LuSi2NbO8 [I-4m2] / MACE-MPA-0+D3(BJ) (machine-learned potential) / mean atomic volume: 11.0 Å³/atom
hcp Y, uniaxial strain ∥ [11-20]: -1.5% / DFT (PBEsol) / mean atomic volume: 31.0 Å³/atom; vs expt.: unstrained Y (P63/mmc): volume 33.01 Å³/atom (diffraction)